DFT results

Compound	Symmetry	Method	Result	lab value
Cs3CoBr5	I4/mcm	r2SCAN+U+rVV10	bulk modulus 14 GPa	-
trititanium pentaoxide	P1, #1	r2SCAN+U	elastic constant (C24) -8.2 GPa; elastic constant (C25) -0.3 GPa; elastic constant (C26) 4.6 GPa; elastic constant (C34) 0.4 GPa; elastic constant (C35) -0.2 GPa; elastic constant (C36) 0.1 GPa	-
Y-Rh-Cu-Au compound YRhCuAu	Pmmm, #47	r2SCAN	states at the Fermi level per eV per atom of its element (Y 4d) 0.093; states at the Fermi level per eV per atom of its element (Rh 4d) 0.058; states at the Fermi level per eV per atom of its element (Cu 3d) 0.033; states at the Fermi level per eV per atom of its element (Au 5d) 0.019	-
Ga₈As₇N	F-43m, #216	r2SCAN	formation energy -0.34 eV/atom	-
BaSm₂ZnO₅ (barium samarium zinc oxide)	Pnma, #62	r2SCAN	field gradient Vzz (Ba) 11.8 ×10²¹ V/m²; field gradient's asymmetry (Ba) 0.19; quadrupole coupling size (Ba) 67.5 MHz; highest NQR line (Ba) 33.9 MHz; field gradient Vzz (Zn) 3.76 ×10²¹ V/m²; field gradient's asymmetry (Zn) 0.13	-
NaYGe2O6	C2/c	r2SCAN	formation energy -2.43 eV/atom	-
calcium tin oxide	R-3, #148	GW (G₀W₀@r2SCAN)	theoretical band gap 5.47 eV	band gap = 4.4 eV (powder, optical absorption)
LuRh₂ Laves phase	-	r2SCAN	elastic constant (C11) 251 GPa; elastic constant (C12) 143 GPa; elastic constant (C44) 91.9 GPa	-
La-Cu-In compound La₆CuIn₅	Cmmm, #65	r2SCAN	states at the Fermi level per eV per atom of its element (La 5d) 1.14; states at the Fermi level per eV per atom of its element (La 4f) 0.081; states at the Fermi level per eV per atom of its element (Cu 3d) 0.25; states at the Fermi level per eV per atom of its element (In 5s) 0.029; states at the Fermi level per eV per atom of its element (In 5p) 0.41	-
bismuth sulfide chloride	Pnma, #62	HSE06	theoretical least direct gap 2.62 eV; theoretical band gap with spin-orbit coupling 1.84 eV; theoretical least direct gap with spin-orbit coupling 1.84 eV	band gap = 1.89 eV (experimental value quoted from Springer Materials)
La2PS	R-3m	r2SCAN+rVV10	volume 26.5 Å³/atom	-
Au-In-Ga compound Au₂InGa	P2₁/m, #11	r2SCAN	formation energy -0.23 eV/atom	-
Pd₂SnSb (palladium tin antimonide)	Pbcm, #57	r2SCAN	mean Bader basin volume (Pd) 19.1 Å³; mean Bader basin volume (Sn) 20.6 Å³; mean Bader basin volume (Sb) 22.5 Å³	-
RbCa₂CeCl₈ (rubidium calcium cerium chloride)	P2/m, #10	r2SCAN+U	electron mass (at 2° from [10−1]) 32 m_e	-
Y-Ni-Au compound Y₄NiAu₃	Pmm2, #25	r2SCAN	colour CIELAB (L*) 81; colour CIELAB (a*) -4; colour CIELAB (b*) 8; colour CIELAB (C*) 9	-
Ti2TaW6	C2/m	r2SCAN	plasma frequency 4.60 eV; rms Fermi velocity 3.93 ×10⁵ m/s; resistivity times mean free path 10.0 ×10⁻¹⁶ Ω m²; lowest plasma frequency 4.27 eV; highest plasma frequency 5.02 eV; resistivity times mean free path along best axis 8.45 ×10⁻¹⁶ Ω m²	-